Calculated properties

Task: estimate the r²SCAN result for the (101) surface of Mn$_2$Fe$_2$Co$_3$ (I4/mmm) (slab thickness = 8.2 Å).
Answer: surface energy γ 2.06 J m-2

Q: What does SOGGA give for TiNb$_3$MoNi (I4/mmm)?
A: The volume per atom is 15.6 Å^3/atom.

Q: What does HSE give for Pd$_2$AgGa (P4/mmm)?
A: The calculated electronic band gap is 0.00 eV.

Task: estimate the r²SCAN result for a Ni substitutional on Sn (Ni$_\text{Sn}$) in rutile tin dioxide (sublattice concentration 1/8).
Answer: lattice parameter a 4.713 Å, c 3.169 Å, mean distance between the dopant and its 6 nearest neighbours 1.930 Å and lattice volume change on a per-atom basis -3.399 %

Task: estimate the r²SCAN result for a neutral Sr-site vacancy (V$_\text{Sr}$) in SrPd$_2$Ga$_3$ (P6/mmm) (36-atom simulation cell).
Answer: average displacement of first-nearest-neighbor atoms away from the defect site -0.029 Å and maximum atomic displacement in the host lattice 0.136 Å

Q: What does optB88-vdW give for Pd3Pt3AlIn (C2/m)?
A: The E$_f$ is -0.48 eV atom⁻¹.

Q: What does DFT-LDA give for a Hf substitutional on Ti (Hf$_\text{Ti}$) (11-fold site) in TiMnGe (Ima2) (sublattice concentration 1/12) (remark: doubtful: it includes the strain energy of another functional's geometry)?
A: The substitution energy is 0.10 eV.

Q: What does r²SCAN+D3(BJ)-ATM+SOC give for neutral H in an interstitial position (H$_\text{i}$) in Ti$_2$Nb$_8$Ge$_3$Si$_3$ (P1) (32-atom simulation cell)?
A: The electronic density of states near the Fermi level (within about 0.4 eV) is 0.582 states/eV per atom.

Q: What does WC give for the (100) surface of AlB2PAs2 (Imm2) (7.0 Å film)?
A: The electron affinity (EA) is 4.87 eV.

Q: What does r²SCAN+D3(BJ) give for VSn$_2$S$_4$Se$_2$ (C2/m)?
A: The total magnetic moment per atom is 0.11 Bohr magnetons per atom.

Task: estimate the sX-LDA result for the (10$\bar{1}$0) surface of Rb$_2$NaP (P6$_3$/mmc) (slab thickness = 13.7 Å) (remark: doubtful: the gap is so narrow that the bands may be crossed or inverted).
Answer: calculated electronic band gap 0.03 eV

Q: What does r²SCAN give for MgPtAl (Pnma)?
A: The electronic density of states near the Fermi level (within about 0.4 eV) is 0.326 states/eV per atom.

Q: What does HISS give for a Si substitutional on Ga (Si$_\text{Ga}$) in Sc$_4$RuCu$_2$Ga (R$\bar{3}$m) (sublattice concentration 1/4)?
A: The electronic density of states near the Fermi level (within about 0.4 eV) is 0.452 states/eV per atom.

Task: estimate the GGA-PBEsol result for a neutral Ba-site vacancy (V$_\text{Ba}$) (next to 8 Ba, 3 Ge and 4 Sn) in Ba$_2$SnGe (P2$_1$/m) (32-atom simulation cell).
Answer: electronic density of states near the Fermi level (within about 0.4 eV) 0.448 states/eV per atom

Task: estimate the GGA-PBEsol result for the (11$\bar{2}$0) surface of TlAsTe$_2$ (R3m) (slab thickness = 10.4 Å).
Answer: ionisation energy 4.61 eV

Task: estimate the GGA-PBEsol result for the (10-10) surface of YPt2Sn (P63/mmc) (7.8 Å film).
Answer: electronic density of states near the Fermi level (within about 0.2 eV) 0.699 states/eV per atom

Task: estimate the r²SCAN result for UIrSi$_3$ (I4mm).
Answer: total magnetic moment per atom 0.54 Bohr magnetons per atom
When it is measured, the saturation moment per atom is 0.132 μB (single crystal, in a saturating field, along c, 2 K, magnetisation).

Task: estimate the HSE result for a neutral Nb-site vacancy (V$_\text{Nb}$) in Hf$_3$Zr$_3$Nb$_2$N$_8$ (C2/m) (48-atom simulation cell).
Answer: electronic density of states near the Fermi level (within about 0.4 eV) 0.225 states/eV per atom

Task: estimate the GGA-PBEsol result for a slab cut parallel to the (010) plane of Pd$_6$Cu$_5$Ge (approximately 13 Å thick, indexed in the ordered unit cell, with Pt on the outermost Cu sites).
Answer: WF 5.63 eV

Task: estimate the rev-vdW-DF2 result for a free-standing 2D crystal of vanadium disulfide (Cmce) (number of layers: 3).
Answer: electronic density of states near the Fermi level (within about 0.2 eV) 0.547 states/eV per atom, electron spin polarization in an energy window around E$_F$ -32.52 % and maximum local spin moment 0.750 μ_B

Q: What does GGA-PBEsol give for wurtzite manganese telluride (remark: not the ground state)?
A: The Fermi-surface average of v$_F$ is 1.326 10⁵ m/s, the electron spin polarization in an energy window around E$_F$ is -72.48 % and the maximum local spin moment is 4.318 μ_B.
Measurements on MnTe (P63/mmc) find an ordered moment of 4.35 μB (single crystal, for Mn, single-crystal neutron diffraction at 90 K).

Task: estimate the SCAN+rVV10 result for the (010) surface of La$_3$NTeSe (P2$_1$/m) (slab thickness = 8.4 Å).
Answer: electronic density of states near the Fermi level (within about 0.2 eV) 0.707 states/eV per atom

Q: What does WC give for TiGeSe$_4$ (I4$_1$/a)?
A: The electronic density of states near the Fermi level (within about 0.4 eV) is 0.379 states/eV per atom.

Task: estimate the HSE12s result for ZrV$_3$C$_4$ (R$\bar{3}$m).
Answer: electronic density of states near the Fermi level (within about 0.2 eV) 0.386 states/eV per atom